First-principles data

Formula, Space group, Case, Method, Remark, Result, observed
CsCoCl3, "P63/mmc, hexagonal", at 1 GPa, DFT (PBE), -, lattice parameter a 7.226 angstrom; lattice constant c 5.869 angstrom; ρ 3.732 g/cm^3; mean nearest-neighbor separation 2.664 angstrom; mean Co-site bond distance (CN = 6) 2.426 angstrom, "CsCoCl3 (hexagonal, CsNiCl3 type, P63/mmc) at ambient pressure: a = 7.19, c = 6.03 Å"
Ga4Al2P5As, "Pmm2, orthorhombic", -1% uniaxial strain along [010], DFT (PBEsol), -, lattice parameter a 3.880 angstrom; cell length b 3.841 angstrom; lattice constant c 16.52 angstrom; ρ 3.795 g/cm^3; mean nearest-neighbor separation 2.363 angstrom; shortest Ga–neighbor distance in the first coordination shell 2.354 angstrom, -
BaHf2W2S6, P4/mmm, -, DFT (PBEsol), -, lattice parameter a 4.812 angstrom; lattice constant c 9.315 angstrom; ρ 8.116 g/cm^3; mean nearest-neighbor separation 2.509 angstrom, -
ordered In0.75Ga0.25As0.5Sb0.5, "P-4m2, tetragonal", -, DFT (PBE), -, lattice parameter a 4.464 angstrom; lattice constant c 12.61 angstrom; ρ 5.336 g/cm^3; mean nearest-neighbor separation 2.700 angstrom, -
1T-PtSe2, -, -1.2% biaxial strain in the (0001) plane, PBE+D3(BJ), -, lattice parameter a 3.726 angstrom; lattice constant c 4.887 angstrom; ρ 9.975 g/cm^3; mean nearest-neighbor separation 2.518 angstrom; shortest Pt–neighbor distance in the first coordination shell 2.518 angstrom; longest Pt–neighbour distance in the first coordination sphere 2.518 angstrom, "unstrained PtSe2 (CdI2 type (C6), P-3m1): a = 3.72, c = 5.06 Å; unstrained PtSe2 (P-3m1): density 9.53 g/cm³"
SbGaSe2Te, -, freestanding sheet, DFT (PBE), -, lattice parameter a 3.959 angstrom; cell length b 7.014 angstrom; mean nearest-neighbor separation 2.721 angstrom; geometric thickness (center to center of the outermost atoms) 6.943 angstrom, -
NiPtAg6Cu8, "Pm, monoclinic", -, DFT (PBEsol), -, lattice parameter a 4.666 angstrom; cell length b 2.706 angstrom; lattice constant c 17.34 angstrom; ρ 10.73 g/cm^3; mean nearest-neighbor separation 2.571 angstrom; lattice parameter β (conventional cell) 94.78 °, -
MnIrB2P2, "P1, triclinic", at 4 GPa, DFT (PBEsol), "doubtful: the cells may differ in a second way, such as a distortion that only some of them made, so their differences needn't come from the stated change", lattice parameter a 3.378 angstrom; cell length b 4.064 angstrom; lattice constant c 5.021 angstrom; ρ 8.274 g/cm^3; mean nearest-neighbor separation 2.077 angstrom; shortest Ir–neighbor distance in the first coordination shell 2.134 angstrom, -
Au2AlSn, P-6m2, -1.5% uniaxial strain along [0001], DFT (PBEsol), -, lattice parameter a 4.120 angstrom; lattice constant c 5.489 angstrom; ρ 11.11 g/cm^3; mean nearest-neighbor separation 2.695 angstrom; shortest Sn–neighbor distance in the first coordination shell 2.771 angstrom; longest Sn–neighbour distance in the first coordination sphere 2.771 angstrom, -
V2H, "I41/amd, tetragonal", -, DFT (r2SCAN), -, lattice parameter a 5.853 angstrom; lattice constant c 6.668 angstrom; ρ 5.983 g/cm^3; mean nearest-neighbor separation 1.789 angstrom; shortest V–neighbor distance in the first coordination shell 1.789 angstrom; longest V–neighbour distance in the first coordination sphere 1.789 angstrom, "a = 6.001, c = 6.619 Å (β1, tetragonal)"
AlGa5P6, "Cm, monoclinic", -1% biaxial strain in the (100) plane, DFT (PBE), -, lattice parameter a 6.760 angstrom; cell length b 11.56 angstrom; lattice constant c 6.675 angstrom; ρ 3.785 g/cm^3; mean nearest-neighbor separation 2.367 angstrom; shortest P–neighbor distance in the first coordination shell 2.364 angstrom, -
NbReS2Se2, R3m, at 3 GPa, PBE+D3(BJ), -, lattice parameter a 3.275 angstrom; lattice constant c 34.35 angstrom; ρ 7.826 g/cm^3; mean nearest-neighbor separation 2.457 angstrom; shortest Se–neighbor distance in the first coordination shell 2.526 angstrom; longest Se–neighbour distance in the first coordination sphere 2.566 angstrom, -
Mg2Zn2TeSe3, Fmm2, -1.5% biaxial strain in the (001) plane, DFT (PBE), -, lattice parameter a 8.308 angstrom; cell length b 8.347 angstrom; lattice constant c 12.21 angstrom; ρ 4.266 g/cm^3; mean nearest-neighbor separation 2.539 angstrom; shortest Zn–neighbor distance in the first coordination shell 2.489 angstrom, -
ordered In0.5Ga0.5Te0.5Se0.5, "Ima2, orthorhombic", +2% uniaxial strain along [100], DFT (r2SCAN), -, lattice parameter a 6.651 angstrom; cell length b 8.356 angstrom; lattice constant c 8.319 angstrom; ρ 5.619 g/cm^3; mean nearest-neighbor separation 2.717 angstrom; shortest In–neighbor distance in the first coordination shell 3.326 angstrom, -
ordered Sn0.5Si0.5O2, "C2, monoclinic", -, DFT (PBE), -, lattice parameter a 5.319 angstrom; cell length b 9.430 angstrom; lattice constant c 9.000 angstrom; ρ 3.102 g/cm^3; mean nearest-neighbor separation 1.708 angstrom; lattice parameter β (conventional cell) 90.87 °, -
LaYAl2O6, "I-42m, tetragonal", -, DFT (PBE), -, lattice parameter a 5.317 angstrom; lattice constant c 7.601 angstrom; ρ 5.838 g/cm^3; mean nearest-neighbor separation 2.012 angstrom; shortest Y–neighbor distance in the first coordination shell 2.350 angstrom; longest Y–neighbour distance in the first coordination sphere 2.350 angstrom, -
ScFe2Ge2, "Pbcm, orthorhombic", -, DFT (PBE), -, lattice parameter a 7.662 angstrom; cell length b 7.256 angstrom; lattice constant c 5.178 angstrom, -
TiVCN, "P4/mmm, tetragonal", +2% uniaxial strain along [001], DFT (PBEsol), -, lattice parameter a 2.958 angstrom; lattice constant c 4.218 angstrom; ρ 5.617 g/cm^3; mean nearest-neighbor separation 2.092 angstrom; shortest N–neighbor distance in the first coordination shell 2.092 angstrom; longest N–neighbour distance in the first coordination sphere 2.109 angstrom, -
Th3B2C3, "P2/m, monoclinic", +1% uniaxial strain along [001], DFT (r2SCAN), -, lattice parameter a 3.740 angstrom; cell length b 3.786 angstrom; lattice constant c 9.341 angstrom; ρ 9.604 g/cm^3; mean nearest-neighbor separation 2.071 angstrom; shortest Th–neighbor distance in the first coordination shell 2.543 angstrom, "Th3B2C3 (P2/m): a = 3.703 Å (single crystal, single-crystal X-ray diffraction, on the paper's own axes); unstrained Th3B2C3 (P2/m): density 9.94 g/cm³ (from unit cell)"
ordered Si0.5Sn0.25Ge0.25, "P31m, trigonal", -2% biaxial strain in the (0001) plane, DFT (PBEsol), -, lattice parameter a 6.889 angstrom; lattice constant c 6.751 angstrom; ρ 4.444 g/cm^3; mean nearest-neighbor separation 2.407 angstrom; shortest Ge–neighbor distance in the first coordination shell 2.348 angstrom; longest Ge–neighbour distance in the first coordination sphere 2.639 angstrom, -
Na4TeO5, P-1, at 12 GPa, DFT (PBE), -, lattice parameter a 5.522 angstrom; cell length b 5.477 angstrom; lattice constant c 8.281 angstrom; ρ 4.497 g/cm^3; mean nearest-neighbor separation 2.057 angstrom; shortest O–neighbor distance in the first coordination shell 1.903 angstrom, "Na4TeO5 (P-1): a = 5.563, b = 5.714, c = 8.462 Å (on the paper's own axes)"
CeMo2CSi2, "P4/mmm, tetragonal", -, DFT (PBEsol), -, lattice parameter a 4.183 angstrom; lattice constant c 5.297 angstrom; ρ 7.171 g/cm^3; mean nearest-neighbor separation 2.266 angstrom; shortest Mo–neighbor distance in the first coordination shell 2.091 angstrom; longest Mo–neighbour distance in the first coordination sphere 2.091 angstrom, "a = 4.213, c = 5.376 Å (tetragonal CeCr2Si2C-type)"
Pt8Bi2Te, "P4/mmm, tetragonal", -, DFT (PBEsol), -, lattice parameter a 3.969 angstrom; lattice constant c 12.62 angstrom; ρ 17.59 g/cm^3; mean nearest-neighbor separation 2.778 angstrom; shortest Te–neighbor distance in the first coordination shell 2.737 angstrom; longest Te–neighbour distance in the first coordination sphere 2.737 angstrom, -
SnZrNb2S8, "P3m1, trigonal", -0.8% biaxial strain in the (0001) plane, PBE+D3(BJ), -, lattice parameter a 3.466 angstrom; lattice constant c 23.03 angstrom; ρ 4.519 g/cm^3; mean nearest-neighbor separation 2.511 angstrom; shortest Zr–neighbor distance in the first coordination shell 2.524 angstrom; longest Zr–neighbour distance in the first coordination sphere 2.526 angstrom, -
Ga2AsBr, R3m, -, rev-vdW-DF2, -, lattice parameter a 4.045 angstrom; lattice constant c 23.94 angstrom; ρ 4.322 g/cm^3; mean nearest-neighbor separation 2.563 angstrom; shortest Br–neighbor distance in the first coordination shell 2.759 angstrom; longest Br–neighbour distance in the first coordination sphere 2.759 angstrom, -
Pt4Co2Ge3, "Amm2, orthorhombic", +1% biaxial strain in the (001) plane, DFT (PBE), -, lattice parameter a 3.712 angstrom; cell length b 11.02 angstrom; lattice constant c 6.461 angstrom; ρ 14.02 g/cm^3; mean nearest-neighbor separation 2.445 angstrom; shortest Ge–neighbor distance in the first coordination shell 2.385 angstrom, -
Ti4CN, "I-4m2, tetragonal", -1% biaxial strain in the (001) plane, DFT (PBEsol), -, lattice parameter a 4.116 angstrom; lattice constant c 8.850 angstrom; ρ 4.817 g/cm^3; mean nearest-neighbor separation 2.058 angstrom; shortest Ti–neighbor distance in the first coordination shell 2.053 angstrom; longest Ti–neighbour distance in the first coordination sphere 2.074 angstrom, -
BN, "Fmm2, orthorhombic", -, rev-vdW-DF2, -, lattice parameter a 2.512 angstrom; cell length b 6.558 angstrom; lattice constant c 4.344 angstrom; ρ 2.303 g/cm^3; mean nearest-neighbor separation 1.449 angstrom; shortest N–neighbor distance in the first coordination shell 1.449 angstrom, "BN (zincblende, F-43m): density 3.45 g/cm³ (298 K)"
LiTiV2O6, "Cm, monoclinic", -, DFT (PBEsol), -, lattice parameter a 12.38 angstrom; cell length b 2.934 angstrom; lattice constant c 5.853 angstrom; ρ 4.069 g/cm^3; mean nearest-neighbor separation 1.930 angstrom; lattice parameter β (conventional cell) 103.9 °, -
Pb2SnHg2S5, "R3m, rhombohedral", -, DFT (PBEsol), -, lattice parameter a 4.059 angstrom; lattice constant c 48.43 angstrom; ρ 7.890 g/cm^3; mean nearest-neighbor separation 2.815 angstrom, -
ordered Mo0.5W0.5SSe, "P3m1, trigonal", -, r2SCAN+D3(BJ), -, lattice parameter a 3.232 angstrom; lattice constant c 25.43 angstrom; ρ 7.247 g/cm^3; mean nearest-neighbor separation 2.456 angstrom, -
MgCdZn6O8, Cm, +0.5% biaxial strain in the (001) plane, DFT (PBEsol), -, lattice parameter a 10.59 angstrom; cell length b 6.587 angstrom; lattice constant c 7.730 angstrom; ρ 5.535 g/cm^3; mean nearest-neighbor separation 1.980 angstrom; shortest Cd–neighbor distance in the first coordination shell 2.144 angstrom, -